Calculated properties

[MS-PBEl] Ba2LaTaO6 (R-3), Te replacing Ta, site fraction 1/4: calculated widest gap near the Fermi level = 2.185 eV, calculated gap between filled and empty levels = 0.000 eV
[SCAN0] AlN (aluminum nitride) (F-43m), Co replacing Al, site fraction 1/27 (remark: doubtful: differences from other cells or methods may come from unequal k-meshes, smearings or other settings): calculated widest gap near the Fermi level = 2.822 eV, calculated gap between filled and empty levels = 2.822 eV [measured: undoped AlN (zinc blende, F-43m): band gap 5.34 eV (indirect)]
[hybrid DFT (HSE06)] In5NAs4 (I-4), neutral vacancy on the In sublattice (next to 1 N), supercell size: 30 atoms: calculated widest gap near the Fermi level = 0.224 eV, calculated gap between filled and empty levels = 0.000 eV
[DD-r2SCANH] Ca4BiTe2Br (I4/mmm), Sb replacing Te, site fraction 1/10 (remark: doubtful: the k-mesh, or the interpolation on it, may be too coarse): calculated widest gap near the Fermi level = 1.535 eV, net spin moment of the cell = 1 μB, largest spin moment on one atom = 0.142 μB
[DFT (PBEsol)] Zn5SSe3Te (P1): calculated widest gap near the Fermi level = 0.923 eV, calculated gap between filled and empty levels = 0.923 eV
[DFT (LDA)] tetragonal silver gallium sulfide, Te replacing Ag, 10% Te doping (remark: doubtful): calculated widest gap near the Fermi level = 0.267 eV [measured: undoped AgGaS2 (chalcopyrite, I-42d): band gap 2.55 eV]
[HLE17] In4Al4P5Sb3 (Pm): calculated widest gap near the Fermi level = 0.560 eV, calculated gap between filled and empty levels = 0.560 eV
[DFT (PBEsol)] CuP2 (copper diphosphide) (P21/c): calculated widest gap near the Fermi level = 0.728 eV, calculated gap between filled and empty levels = 0.728 eV [measured: band gap 1.55 eV (optical absorption edge at room temperature)]
[HLE17] fergusonite YNbO4 (C2/c), Se substituting for Nb, 1 in 4 (remark: doubtful): calculated widest gap near the Fermi level = 1.420 eV [measured: undoped YNbO4 (C2/c): optical gap 4.4 eV (luminescence excitation spectrum)]
[TPSSh] ordered W0.75Mo0.25S1.5Se0.5 (P-6m2): calculated widest gap near the Fermi level = 0.632 eV, calculated gap between filled and empty levels = 0.632 eV
[hybrid DFT (HSE06)] wurtzite-derived Mg2PN3: calculated widest gap near the Fermi level = 5.130 eV, calculated gap between filled and empty levels = 5.130 eV [measured: band gap 5.3 eV (powder, N K-edge X-ray emission and absorption spectroscopy)]
[hybrid DFT (HSE06)] ordered In0.4Al0.6As0.8Sb0.2 (I-4m2), Te replacing As (site 2 of 2), site fraction 1/12: calculated widest gap near the Fermi level = 1.107 eV, calculated gap between filled and empty levels = 0.000 eV